First-principles data

crystal, symmetry, case, theory, remark, cell volume per atom [Å3/atom], experiment
tetragonal NbAu4, "I4/m, No. 87", -, vdW-DF2, -, 19.8, -
orthorhombic ordered Sr0.5Ca0.5AgCuSi2, "C222, No. 21", -, PBEsol, -, 17.7, -
orthorhombic TaCo3, "Fmmm, No. 69", -, HSE06, doubtful, 12.8, TaCo3 (Pm-3m): volume = 12.36 Å³/atom (diffraction)
cubic Co3PtN, "Pm-3m, No. 221", -, PBEsol, -, 10.5, -
VNb2Rh3, P4/mmm, -, PBEsol, -, 14.6, -
rhombohedral AlZn3, "R-3m, No. 166", -3% biaxial strain in the (0001) plane, PBEsol, -, 14.7, -
rhombohedral Na4ZnAs2, "R-3m, No. 166", -0.8% biaxial strain in the (0001) plane, HSE06, -, 26.9, -
Zn3Zr2TiN6, C2/m, -, r2SCAN, -, 11.2, -
tetragonal TlHI2, "I4/mcm, No. 140", -, TPSS, -, 34.7, -
hexagonal ordered Si0.5Sn0.5, "P-6m2, No. 187", -2% biaxial strain in the (0001) plane, WC, -, 26.0, -
tetragonal Mn2PdGe, "P4/mmm, No. 123", -, r2SCAN, -, 15.1, -
monoclinic SrTa2S5O, "Cm, No. 8", +1% uniaxial strain along [001], r2SCAN+rVV10, -, 22.0, -
BaAg2HfS4, I222, -, PBEsol, -, 24.0, -
MoS3, Imma, -, r2SCAN+SOC, -, 19.3, -
tetragonal Ba4CaSc3Sb4, "I-42m, No. 121", -, r2SCAN, -, 35.5, -
tetragonal Ba2AuSb, "P4/mmm, No. 123", -, PBEsol, -, 33.4, -
trigonal GaB2NAs2, "P3m1, No. 156", -, AM05, -, 13.2, -
Ga7P2As2Sb3, R3m, -, PBE0, -, 24.6, -
GaAl3SbAs3, R3m, -, PET-OMAD-S (machine-learned potential), -, 24.2, -
orthorhombic VWPt2, "Cmmm, No. 65", -, PBEsol, -, 14.5, -
tetragonal Zr2PdAs3, "P-4m2, No. 115", -, PET-MAD-S 1.6 (machine-learned potential), -, 19.0, -
rhombohedral ordered Zn0.2Cd0.8S0.4Se0.6, "R3m, No. 160", +2% biaxial strain in the (0001) plane, r2SCAN+rVV10, -, 26.4, -
Ag4AuSn, C2, -, r2SCAN, -, 18.3, -
In4PAsSb2, R3m, at 1.5 GPa, r2SCAN+rVV10+SOC, -, 29.8, -
rhombohedral ZrTe2, "R-3m, No. 166", -0.5% biaxial strain in the (0001) plane, LDA, -, 29.7, -
Mn2CoPt9, P-3m1, -, PET-OMat-S (machine-learned potential), not the ground state, 15.0, -
tetragonal MgYSn2, "P4/mmm, No. 123", -, PET-OMat-S (machine-learned potential), -, 24.9, -
orthorhombic LaY2Ga, "Pmm2, No. 25", -, r2SCAN, doubtful: it relaxed to a cell whose proportions differ from the given one's by over 8%, 28.7, -
rhombohedral ordered GaP0.8Sb0.2, "R3m, No. 160", at 6 GPa, HSE06, -, 20.6, -
monoclinic HgTlGaSnBr4, "Cm, No. 8", -, HSEsol, -, 30.9, -
rhombohedral Pd3Se2, "R32, No. 155", -, PET-OMat-S (machine-learned potential), -, 19.4, -
monoclinic ordered Sb2S0.5Se2.5, "C2/m, No. 12", -, PBEsol, -, 27.4, -